alpha-Ti (at 4 GPa) was studied in PBE, where its electronic DOS in a window of about ±0.2 eV centered on the Fermi energy equals 1.057 states/eV per atom and its average band velocity magnitude at EF equals 2.776 10⁵ m/s.

Within PBE+D3(BJ), monoclinic CuInCl4 (No. 10) is found to have a lattice parameter a of 5.766 Å, a cell length b of 3.717 Å, a lattice parameter c of 6.389 Å, a mass per unit volume of 3.884 g/cc, a mean nearest-neighbour distance of 2.527 Å and a ∠(a, c) of the conventional cell of 91.57 °.

Within MACE-MPA-0 (machine-learned potential), trigonal Ca3Zr2HfO9 (No. 164) (remark: without LO-TO splitting) is found to have an ω_max(Γ) of 857 1/cm.

Pb3MgO4 (P4/mmm) was studied in r²SCAN, where its formation energy equals -1.39 eV/atom.

tetragonal Sb2S2Te (No. 139) was studied in PBE, where its atomic volume equals 26.2 Å^3/atom.

Experimentally, Hf0.2Ti0.8N (alloy, Fm-3m) has a Young's modulus of 447 GPa (film, Berkovich nanoindentation). Within PET-OMat-S (machine-learned potential), tetragonal ordered Hf0.2Ti0.8N (No. 87) is found to have a shear modulus (VRH average) of 145.6 GPa, a Hill Young's modulus EH of 368.9 GPa, a C11 of 486.2 GPa, a C12 of 154.7 GPa, a C13 of 142.1 GPa and a C33 of 525.4 GPa.

Within GFN1-xTB (tight binding), orthorhombic ordered Si0.5Sn0.5 (No. 51) (+0.75% biaxial strain parallel to (001)) is found to have a lowest zone-centre optic mode frequency (negative when imaginary) of 15.68 1/cm.

Within r²SCAN, orthorhombic Pb3HfZr2O9 (No. 65) is found to have an atomic volume of 14.3 Å^3/atom.

Ru3NiSi4 (Pm) was studied in PBEsol, where its lattice parameter a equals 5.630 Å, its cell length b equals 2.953 Å, its lattice parameter c equals 6.237 Å, its mass per unit volume equals 7.595 g/cc, its mean nearest-neighbour distance equals 2.382 Å and its ∠(a, c) of the conventional cell equals 90.04 °.

orthorhombic Sn2GeSiO8 (No. 35) was studied in rigid-ion Morse (force field), where its shear modulus (VRH average) equals 136.5 GPa and its Hill Young's modulus EH equals 346.0 GPa.

P4S5 (P21/m) (+0.75% uniaxial strain along [001]) was studied in r2SCAN+D3(BJ), where its longest S–X distance (X = first-shell neighbor) equals 2.129 Å and its mean transverse normal strain equals -0.226 %.

Within PBEsol, a 2D sheet of Mn2VSbSe5 (remark: doubtful) is found to have a work function of 5.17 eV.

Within PBEsol, tetragonal RuCoIr (No. 107) is found to have an electronic DOS in a window of about ±0.2 eV centered on the Fermi energy of 1.264 states/eV per atom, an average band velocity magnitude at EF of 3.949 10⁵ m/s, a spin polarization near the Fermi level of 1.71 %, a max. atomic spin moment ms of 0.845 Bohr magnetons, a direction-averaged Drude plasma frequency of 7.301 eV and a Drude plasma frequency for light polarized in the basal plane of 7.753 eV.

Within PBE, Fe2BSb (P21) (+0.75% biaxial strain in the (001) plane) is found to have an atomic volume of 14.0 Å^3/atom.

Within Stillinger-Weber (force field), Cd5S3SeTe (Imm2) (at 6 GPa) is found to have an atomic volume of 24.7 Å^3/atom.

Within RPBE, ReO3-type WO3 (remark: doubtful: it includes the strain energy of another functional's geometry) is found to have an energy per atom referenced to the P-421m structure of 40.57 meV atom⁻¹.